PdTiMoS6 (space group Cm) by PBE+D3(BJ) => mean atomic volume 17.5 Å3/atom
SnGe2 (space group C2/m) by GGA-PBE => mean atomic volume 27.9 Å3/atom
BiSbSe2Te (space group R3m) by RPBE+D3 => mean atomic volume 30.4 Å3/atom
ordered AlSe0.5S0.5 (space group R3m) by PBE+D3(BJ) => mean atomic volume 22.9 Å3/atom
SnPb4Te4S (space group C2/m) by MACE-MPA-0 (machine-learned potential) => mean atomic volume 33.2 Å3/atom
NbZrHfAlO8 (space group I-4) by r²SCAN => mean atomic volume 10.5 Å3/atom
GaAlTe2 (space group P3m1) by PBE+D3 => mean atomic volume 31.3 Å3/atom
ordered Ga0.8Al0.2As0.6Sb0.4 (space group Cm) by LDA => mean atomic volume 24.6 Å3/atom
TiTa2C3 (space group Immm) by GGA-PBEsol => mean atomic volume 10.6 Å3/atom
ordered In0.5Ga0.5AlO3 (space group Cm) by GGA-PBE => mean atomic volume 11.3 Å3/atom
SnZrS4 (space group P2/m) by r²SCAN+rVV10 => mean atomic volume 23.1 Å3/atom
B2NAs (space group P3m1) by MACE-MPA-0 (machine-learned potential) => mean atomic volume 10.1 Å3/atom
niobium monosulfide (space group P-6m2) by optB88-vdW => mean atomic volume 16.0 Å3/atom; vs lab value: volume 15.55 Å³/atom (diffraction)
germanium by r²SCAN+rVV10 => mean atomic volume 22.8 Å3/atom; vs lab value: volume 22.63 Å³/atom (diffraction)
TiScBi2O6 (space group R3) by optB86b-vdW => mean atomic volume 12.8 Å3/atom
ordered LiZnAs0.25P0.75 (space group P-43m) by PET-OMAD-S (machine-learned potential) => mean atomic volume 15.6 Å3/atom